DFT results

[HSE] Hf₃Sc₂YN₆ (C2/m) (remark: doubtful: it includes the strain energy of another functional's geometry): formation enthalpy = -2.0 eV per atom
[PBEsol+D3(BJ)] ordered Cs₀.₂₅K₀.₂₅Rb₀.₅CaAs (I4mm): formation enthalpy = -0.9 eV per atom
[GGA-PBEsol] Ca2Pd2Ga (C2/c): formation enthalpy = -0.8 eV per atom
[GGA-PBEsol] Sn₄Pt (Ccce): formation enthalpy = -0.3 eV per atom
[GGA-PBEsol] Hf5Fe4Ga (P4/mmm): formation enthalpy = -0.3 eV per atom
[AM05] NaK₂BP₂ (C2/m): formation enthalpy = -0.3 eV per atom
[GGA-PBEsol] ordered TaSi₁.₅Ge₀.₅ (Amm2): formation enthalpy = -0.4 eV per atom
[PET-MAD-S 1.6 (machine-learned potential)] Rh₃V₂ (Immm): formation enthalpy = -0.4 eV per atom
[PET-OMat-S (machine-learned potential)] Ta3WMo8 (Immm): formation enthalpy = -0.1 eV per atom
[PET-OMAD-S (machine-learned potential)] AgTi₂ (I4/mmm): formation enthalpy = -0.1 eV per atom; vs experimental value: formation enthalpy -6.901 kJ/mol, or -0.02384 eV/atom (powder, direct synthesis calorimetry)
[GGA-PBEsol] WCo2Pt (I-4m2): formation enthalpy = -0.1 eV per atom
[GAM] ZnZr₂HfP (Cmc2₁) (remark: doubtful: it relaxed to a cell whose proportions differ from the given one's by over 8%): formation enthalpy = -0.4 eV per atom
[optB88-vdW] Ga₂Au₈Mg (C2/m) (remark: doubtful: it includes the strain energy of another functional's geometry): formation enthalpy = -0.2 eV per atom
[GGA-PBEsol] Ti₂HfGeO₈ (Immm): formation enthalpy = -2.8 eV per atom
[HSE] BaB2GeO6 (R-3): formation enthalpy = -2.5 eV per atom
[HSE] Ir₃Ta (R-3m) (remark: doubtful: it includes the strain energy of another functional's geometry): formation enthalpy = -0.9 eV per atom
[rev-vdW-DF2] Al₂GaSe₃ (C2/m): formation enthalpy = -0.7 eV per atom
[optB86b-vdW] SnCdCl₆ (R-3) (remark: doubtful: it includes the strain energy of another functional's geometry): formation enthalpy = -1.1 eV per atom
[GAM] Ti₂Zr₅N₇ (I4/mmm) (remark: doubtful: it includes the strain energy of another functional's geometry): formation enthalpy = -1.0 eV per atom
[GGA-PBEsol] ordered In₀.₅Al₁.₅NP (P3m1): formation enthalpy = -0.4 eV per atom
[GGA-PBEsol] AlSc₄As₃Se₃ (Pmm2): formation enthalpy = -1.0 eV per atom
[HSE] YW4Cu3O12 (Im-3): formation enthalpy = -1.6 eV per atom
[r2SCAN+D3(BJ)-ATM] GaSr₃Sb₃ (P2₁/c): formation enthalpy = -1.1 eV per atom
[BEEF-vdW] B2NP (P-4m2): formation enthalpy = -0.3 eV per atom